First-principles data

Within HSE06, monoclinic VCsP2S7 (C2, No. 5) is found to have a cell parameter a of 8.614 Å, a cell length b of 9.712 Å, a length of lattice vector c of 7.134 Å, a density ρ of 2.638 g/cm³, a mean distance to the closest neighbouring atom of 2.207 Å and a conventional unit cell angle β of 97.37 deg. In the lab, it shows a = 8.601, b = 9.518, c = 6.729 Å (single crystal, 293 K, single-crystal X-ray diffraction, on the paper's own axes).

Within r2SCAN, BaCaIr2N2 (P-4m2) is found to have a cell parameter a of 3.751 Å and a length of lattice vector c of 7.896 Å.